Tersoff (force field) predicts that Ge3Si7 (R3m) has a bulk elastic modulus of 91 GPa.
MACE-MPA-0 (machine-learned potential) gives rhombohedral CdZnSn2O6 (R3) a min. optical phonon freq. at Γ (imag. as negative) of 101.1 cm-1.
rSCAN gives orthorhombic Mn4Ga3Al (Pmmm) a magnetization M of 1.33 Bohr magnetons per atom.
PBE0 predicts that ScCu3Se3 (R-3) (+3% biaxial strain in the (0001) plane) has a computed minimum direct band gap of 2.772 eV.
EAM (force field) predicts that hexagonal CoCu3 (P-6m2) has a polycrystalline shear modulus in the Voigt-Reuss-Hill approximation of 52.02 GPa, an aggregate Young's modulus Y (VRH) of 138.8 GPa, an elastic modulus C11 of 226.8 GPa, an elastic modulus C12 of 121.7 GPa, an elastic modulus C13 of 74.41 GPa and an elastic modulus C33 of 259.4 GPa.
SCAN gives monoclinic Sr2RuSnO6 (C2/m) (+2% (100) biaxial strain) a highest spin moment of any atom of 1.485 μB.
PBEsol predicts that SnSi2C3 (Imm2) has a polycrystalline shear modulus in the Voigt-Reuss-Hill approximation of 143.4 GPa, an aggregate Young's modulus Y (VRH) of 343.6 GPa, an isotropic Poisson ratio (VRH) of 0.198, a Vickers hardness (empirical model) of 21.65 GPa and a longitudinal sound speed in the polycrystalline material of 8.827 km s⁻¹.
PBE predicts that tetragonal Ba2ZrTiO6 (P4/mmm) (initially P4/mmm) (remark: doubtful: it includes the strain energy of another functional's geometry) has a ΔEf of -3.15 eV atom⁻¹.
vdW-DF2 predicts that WMo3Te8 (Imm2) (-2.4% biaxial strain in the (010) plane) has a computed energy band gap of 0.75 eV.
PBE+D3(BJ) gives tetragonal ZnSn3O4 (I4mm) (+2% axial strain along [001] at fixed cross-section) a min. optical phonon freq. at Γ (imag. as negative) of 80.78 cm-1, an average ε∞ of 7.190 and a direction-averaged n(0) of 2.681.
PBE predicts that monoclinic HfZrO4 (Pc) has a ΔEf of -3.46 eV atom⁻¹.
PBEsol gives In2PAs (Cm) (-0.8% biaxial strain in the (001) plane) a volume of 26.5 Å^3/atom.
r2SCAN predicts that Li4TiCO6 (C2) (-2% biaxial strain in the (001) plane) (remark: doubtful) has a me* of 6.22 m₀.
r2SCAN predicts that Cu2AlGaO4 (P-3m1) has a computed energy band gap of 1.70 eV. Measurements on CuAl0.5Ga0.5O2 (alloy, R-3m) find a band gap of 2.84 eV (optical absorption).
PBE predicts that tetragonal NbZrO4 (P-4m2) has a density of states within about 0.2 eV of the Fermi energy of 0.652 states/eV per atom.
PBEsol gives orthorhombic TiSi2O6 (C222) a computed minimum direct band gap of 4.303 eV.
PBE gives Fe3SnSi (R3m) a ΔEf of -0.07 eV atom⁻¹.
PBEsol predicts that orthorhombic HfTi2SiO8 (Pmmm) (at a pressure of 5 GPa) has a volume of 10.1 Å^3/atom.
PBEsol gives orthorhombic TaNbAsP (Imm2) (remark: doubtful: the k-mesh, or the interpolation on it, may be too coarse) a density of states within about 0.2 eV of the Fermi energy of 0.162 states/eV per atom and a mean carrier speed at the Fermi energy of 3.272 10⁵ m/s.
PET-OMat-S (machine-learned potential) gives trigonal MnAs2O6 (P-31m) a bulk elastic modulus of 130 GPa.
GW (G₀W₀@PBE) gives trigonal InAlN2 (P3m1) ([0001] axis strained uniaxially by +0.5%) a computed energy band gap of 1.84 eV. Measurements on Al0.5In0.5N (alloy, wurtzite, P63mc) find an optical gap of 2.56 eV (film, sputtered on sapphire, degenerate n-type 10^20-10^21 cm-3, Burstein-Moss shifted).
LDA predicts that monoclinic CuSb4AlTe8 (C2/m) ([010] axis strained uniaxially by +2%) has a strain energy of 1.635 meV per atom and a uniaxial stress σ (positive in tension) of 0.963 GPa.
revPBE predicts that orthorhombic CaCuOS (Pmmm) has a computed energy band gap of 0.00 eV.
PBE predicts that Pb2ZrRuO6 (P4mm) has a ΔEf of -1.71 eV atom⁻¹.